With EAM (force field), we obtain for TiMo (space group No. 65) (uniaxially strained by -0.8% along [010]) (remark: doubtful: it relaxed to a cell whose proportions differ from the given one's by over 8%) a volume of 16 Å³/atom. With PBE+D3(BJ), we obtain for Sn3S4Se2 (space group No. 164) (-1.5% equibiaxial strain in (0001)) a volume of 23 Å³/atom. With PBE+D3(BJ), we obtain for β-Sn (space group I41/amd) a volume of 28 Å³/atom. Experiment gives it a volume of 27.05 Å³/atom (diffraction). With MACE-MPA-0 (machine-learned potential), we obtain for LuNbO4 (space group P2/c) a volume of 12 Å³/atom. With EAM (force field), we obtain for PtNi6Al (space group No. 123) a volume of 12 Å³/atom. Calculations on Sc2SeTe2 (space group No. 166) with PBE+D3(BJ) yield a volume of 26 Å³/atom. With PET-MAD-S 1.6 (machine-learned potential), we obtain for AlB4Sb5 (space group No. 160) a volume of 20 Å³/atom. Calculations on ordered LaAl1.5In0.5 (space group No. 25) (-2% equibiaxial strain in (001)) with GGA-PBEsol yield a volume of 24 Å³/atom. With SevenNet-0 (machine-learned potential), we obtain for PZT 50/50 (space group No. 160) a volume of 14 Å³/atom. Calculations on AgCuAl2S4 (space group No. 82) with PET-MAD-S 1.6 (machine-learned potential) yield a volume of 20 Å³/atom. Calculations on gamma-MoC (space group P-6m2) (at 12 GPa) with LDA yield a volume of 10 Å³/atom. Calculations on CoNiSi4 (space group No. 123) (+1% equibiaxial strain in (001)) with GFN1-xTB (tight binding) yield a volume of 14 Å³/atom. With r²SCAN, we obtain for In2GeSiO7 (space group No. 12) (C2/m site ordering, fraction of unlike pairs = 0%) a volume of 13 Å³/atom. With PET-MAD-S 1.6 (machine-learned potential), we obtain for rutile germania a volume of 9 Å³/atom. As measured, it has a volume of 9.23 Å³/atom (diffraction). Calculations on WC-type CrC (space group P-6m2) with GGA-PBEsol yield a volume of 8 Å³/atom. Calculations on YGaO3 (space group C2/m) with MACE-MPA-0 (machine-learned potential) yield a volume of 14 Å³/atom. With GGA-PBEsol, we obtain for Sr2MnFeO6 (space group No. 123) (-1.6% equibiaxial strain in (100)) a volume of 11 Å³/atom. Calculations on hafnium monosilicide (space group No. 65) with GGA-PBE yield a volume of 18 Å³/atom. In the lab, HfSi (Pnma) shows a volume of 16.97 Å³/atom (diffraction). Calculations on PbSi4Ge5 (space group No. 119) (+2% equibiaxial strain in (001)) with r²SCAN yield a volume of 24 Å³/atom. With LDA, we obtain for TaFeAl10 (space group No. 149) a volume of 15 Å³/atom. With AM05, we obtain for Ti2Pt2SiGe (space group No. 115) (uniaxially strained by -3.6% along [100]) a volume of 17 Å³/atom. Calculations on Cd5S4Se (space group I-4m2) with LDA yield a volume of 25 Å³/atom. Calculations on cubic Laves phase LaPt2 with GGA-PBEsol yield a volume of 19 Å³/atom. In the lab, it shows a volume of 19.58 Å³/atom (diffraction). With GGA-PBEsol, we obtain for Hg2Mg3S4Se (space group No. 160) a volume of 24 Å³/atom.